Simulation summary

With r2SCAN meta-GGA, we obtain for the Ti-Au-Zn compound Ti3AuZn2 (space group P4/mmm) a volume of 15.9 Å³/atom. With r2SCAN meta-GGA, we obtain for Rb6HgF12 (space group R-3) a volume of 22.2 Å³/atom. With r2SCAN meta-GGA, we obtain for HfTiAg2 (space group P4mm) a volume of 18.2 Å³/atom. Calculations on the Pd-Pt-Bi compound Pd12PtBi3 (space group P4/mmm) with r2SCAN meta-GGA yield a volume of 16.7 Å³/atom. With r2SCAN meta-GGA, we obtain for TmBa2SbO6 (space group Fm-3m) a volume of 14.7 Å³/atom. Calculations on the thallium tantalum chloride Tl6TaCl12 (space group R-3) with r2SCAN+rVV10 yield a volume of 30.5 Å³/atom. With r2SCAN meta-GGA, we obtain for the Fe-Ni compound Fe3Ni5 (space group Cmmm) a volume of 11.0 Å³/atom. Calculations on the zirconium copper indium nitride Zr4CuInN2 (space group P-6m2) with r2SCAN meta-GGA yield a volume of 16.5 Å³/atom. With r2SCAN meta-GGA, we obtain for Sr2Zn3In4Ga (space group P-4m2) a volume of 24.0 Å³/atom. Calculations on C8H5FeNO2 (space group P2_12_12_1) with r2SCAN+rVV10 yield a volume of 11.1 Å³/atom. Calculations on the Sr-Co-Ni compound SrCoNi2 (space group R-3m) with r2SCAN meta-GGA yield a volume of 18.6 Å³/atom. With r2SCAN+rVV10, we obtain for the Ti-Mo-Bi compound TiMoBi (space group Cmcm) a volume of 21.1 Å³/atom. Calculations on the Co-In-Sn compound Co3InSn5 (space group C2/m) with r2SCAN meta-GGA yield a volume of 21.6 Å³/atom. Calculations on the sodium silver phosphide Na3Ag3P2 (space group R-3m) with r2SCAN meta-GGA yield a volume of 22.2 Å³/atom. Calculations on the Ca-In-Ga compound Ca6InGa2 (space group Immm) with r2SCAN meta-GGA yield a volume of 31.4 Å³/atom. With r2SCAN meta-GGA, we obtain for the zirconium iron cobalt arsenide Zr4FeCoAs2 (space group Pm) a volume of 17.9 Å³/atom. With r2SCAN meta-GGA, we obtain for CsSeF6 (space group R-3m) a volume of 18.2 Å³/atom. With r2SCAN meta-GGA, we obtain for the Y-Sc-Ni compound YScNi10 (space group Pmmm) a volume of 12.9 Å³/atom. With r2SCAN meta-GGA, we obtain for the barium indium technetium oxide Ba3InTc2O9 (space group P6_3/mmc) a volume of 14.1 Å³/atom. With r2SCAN+rVV10, we obtain for ThBr3Cl (space group C2/m) a volume of 31.7 Å³/atom. With r2SCAN meta-GGA, we obtain for the Tm-Pd-Sn compound TmPdSn (space group P-62m) a volume of 21.0 Å³/atom. With r2SCAN+rVV10, we obtain for C12H14Cl2N2Sn (space group P21/c) a volume of 10.8 Å³/atom. With r2SCAN meta-GGA, we obtain for the manganese rhodium selenide Mn3Rh3Se8 (space group R-3m) a volume of 21.0 Å³/atom. Calculations on TlBO2 (thallium metaborate) (space group P4_1) with r2SCAN meta-GGA yield a volume of 16.1 Å³/atom. Experiment gives it a volume of 15.91 Å³/atom (diffraction). Calculations on the Hf-Rh-Zn compound HfRh6Zn5 (space group Cmmm) with r2SCAN meta-GGA yield a volume of 13.9 Å³/atom. With r2SCAN meta-GGA, we obtain for Nb2Fe3Rh (space group P63/mmc) a volume of 14.2 Å³/atom. With r2SCAN meta-GGA, we obtain for Au3InGaSn (space group P21/m) a volume of 20.4 Å³/atom. Calculations on the barium phosphide Ba3P (space group R-3m) with r2SCAN+rVV10 yield a volume of 53.9 Å³/atom. With r2SCAN meta-GGA, we obtain for the holmium niobium germanide Ho2Nb3Ge4 (space group Pnma) a volume of 18.7 Å³/atom. With r2SCAN meta-GGA, we obtain for the hafnium rhodium nitride Hf3RhN (space group Cmcm) a volume of 16.2 Å³/atom. With r2SCAN meta-GGA, we obtain for the Pd-Au-In compound Pd9AuIn2 (space group P4/mmm) a volume of 15.8 Å³/atom. With r2SCAN+U, we obtain for Cu2CaSr2O4Cl2 (space group I4/mmm) a volume of 15.4 Å³/atom.